Computed values

| compound | space group | experimental value | theory | volume [Å³/atom] |
|---|---|---|---|---|
| tantalum tetrachloride (TaCl$_{4}$) | C2/m, no. 12 | volume = 24.57 Å³/atom (diffraction) | r²SCAN0 | 26 |
| Lu1 Pr1 Se3 | Cmcm, no. 63 | volume = 25.67 Å³/atom (193 K, diffraction) | rVV10 | 27 |